1. cubic WReO6 (No. 225): PBEsol average DOS within approximately ±0.4 eV of the Fermi level 0.156 states/eV per atom, structural energy difference relative to the P4/mmm form -2.73 meV/atom
2. trigonal AgCuSn2 (No. 156): PBE average DOS within approximately ±0.4 eV of the Fermi level 0.357 states/eV per atom
3. monoclinic VNbO4 (No. 14), spin-unpolarized: PW91 average DOS within approximately ±0.4 eV of the Fermi level 0.751 states/eV per atom
4. TiMo2ReTe8 (P-6m2), at 3 GPa: rev-vdW-DF2 average DOS within approximately ±0.4 eV of the Fermi level 0.456 states/eV per atom
5. tetragonal SrV2C2 (No. 99), spin-polarized, FM: PBEsol average DOS within approximately ±0.4 eV of the Fermi level 0.723 states/eV per atom, spin polarisation in the vicinity of the Fermi level -0.45 %, largest local magnetic moment (spin contribution) 0.195 μB
6. bct tin (No. 139): RPBE average DOS within approximately ±0.4 eV of the Fermi level 0.540 states/eV per atom
7. monoclinic MoCr3O8 (No. 10), -2.4% strain along the [001] axis, no transverse cell relaxation: PBEsol average DOS within approximately ±0.4 eV of the Fermi level 0.354 states/eV per atom, spin polarisation in the vicinity of the Fermi level 52.19 %, largest local magnetic moment (spin contribution) 2.280 μB, strain energy per atom 6.236 meV/atom, uniaxial stress (tension positive) -7.881 GPa
8. VSnS4 (P2/m), on the lattice of VSnSe4: LDA average DOS within approximately ±0.4 eV of the Fermi level 0.652 states/eV per atom, largest local magnetic moment (spin contribution) 0.545 μB
9. trigonal ZrTa2C3 (No. 164), (0001) in-plane biaxial strain of +1.2%: PBEsol average DOS within approximately ±0.4 eV of the Fermi level 0.280 states/eV per atom, strain energy per atom 5.653 meV/atom, mean biaxial stress (tension positive) 6.769 GPa
10. trigonal CrTi4NbN6 (No. 164): LDA average DOS within approximately ±0.4 eV of the Fermi level 0.481 states/eV per atom, spin polarisation in the vicinity of the Fermi level 8.81 %, largest local magnetic moment (spin contribution) 1.801 μB
11. Li2FeO3 (C2/m): LDA+U average DOS within approximately ±0.4 eV of the Fermi level 0.287 states/eV per atom, spin polarisation in the vicinity of the Fermi level 100 %, largest local magnetic moment (spin contribution) 3.638 μB
12. VS2 (Pa-3): r²SCAN average DOS within approximately ±0.4 eV of the Fermi level 0.847 states/eV per atom, spin polarisation in the vicinity of the Fermi level 39.50 %, largest local magnetic moment (spin contribution) 1.778 μB
13. cubic Fe3AlH (No. 221), AFM, alternating (111) planes: PW91 average DOS within approximately ±0.4 eV of the Fermi level 0.964 states/eV per atom, largest local magnetic moment (spin contribution) 1.572 μB
14. rhombohedral Ta5Ti2C6Si (No. 160): SCAN average DOS within approximately ±0.4 eV of the Fermi level 0.393 states/eV per atom
15. Co2Si-type dinickel germanide: WC average DOS within approximately ±0.4 eV of the Fermi level 0.494 states/eV per atom
16. L10 CoPt (No. 123), AFM, alternating (100) planes: LDA average DOS within approximately ±0.4 eV of the Fermi level 1.649 states/eV per atom, largest local magnetic moment (spin contribution) 1.535 μB [observed: CoPt (P4/mmm): ordered moment 1.7 μB (for Co, on a powder)]
17. trigonal In6N5P (No. 156): AM05 average DOS within approximately ±0.4 eV of the Fermi level 0.064 states/eV per atom
18. HfMoTe4 (Pm), on the lattice of WMoTe4: PBE average DOS within approximately ±0.4 eV of the Fermi level 0.393 states/eV per atom
19. YVAs2 (P4/mmm), +1.5% biaxial strain in the (001) plane: LDA average DOS within approximately ±0.4 eV of the Fermi level 0.825 states/eV per atom, largest local magnetic moment (spin contribution) 2.326 μB
20. trigonal Ag9In5 (No. 156): PBE average DOS within approximately ±0.4 eV of the Fermi level 0.353 states/eV per atom
21. hexagonal Ir11Ni (No. 187), under 2 GPa pressure: PBE average DOS within approximately ±0.4 eV of the Fermi level 1.286 states/eV per atom
22. trigonal In2PI (No. 156), under 3 GPa pressure: r2SCAN+D3(BJ) average DOS within approximately ±0.4 eV of the Fermi level 0.194 states/eV per atom
23. rhombohedral WRu3O8 (No. 148): PBE average DOS within approximately ±0.4 eV of the Fermi level 0.619 states/eV per atom
24. Ag2CoSn (Pm), no spin: LDA average DOS within approximately ±0.4 eV of the Fermi level 0.750 states/eV per atom
25. hexagonal iron telluride (No. 194), Pnma starting geometry: LDA average DOS within approximately ±0.4 eV of the Fermi level 0.992 states/eV per atom, spin polarisation in the vicinity of the Fermi level -20.53 %, largest local magnetic moment (spin contribution) 1.291 μB [observed: FeTe (P4/nmm): ordered moment 2 μB (for Fe, approximate, slightly off-stoichiometric)]
26. trigonal Au2In6Sn (No. 164), (0001) in-plane biaxial strain of +2.4%: r²SCAN (remark: doubtful) average DOS within approximately ±0.4 eV of the Fermi level 0.328 states/eV per atom, strain energy per atom 9.497 meV/atom
27. trigonal Ti3Ta3C4Si2 (No. 156), (10-10) in-plane biaxial strain of +3%: AM05 average DOS within approximately ±0.4 eV of the Fermi level 0.377 states/eV per atom
28. orthorhombic KLaCrO4 (No. 63), Amm2 ordered phase, 78% dissimilar pairs: PBEsol average DOS within approximately ±0.4 eV of the Fermi level 0.343 states/eV per atom, spin polarisation in the vicinity of the Fermi level 91.47 %, largest local magnetic moment (spin contribution) 1.784 μB
29. tetragonal Nb2MoRu9 (No. 123): PBE average DOS within approximately ±0.4 eV of the Fermi level 1.063 states/eV per atom
30. Ta4AlC3 MAX phase, (0001) in-plane biaxial strain of -2.4%: PBE average DOS within approximately ±0.4 eV of the Fermi level 0.308 states/eV per atom
31. W6AlSiC4 (P-6m2): PBE average DOS within approximately ±0.4 eV of the Fermi level 0.607 states/eV per atom
32. InBiSe (P3m1): PBE+D3(BJ) average DOS within approximately ±0.4 eV of the Fermi level 0.549 states/eV per atom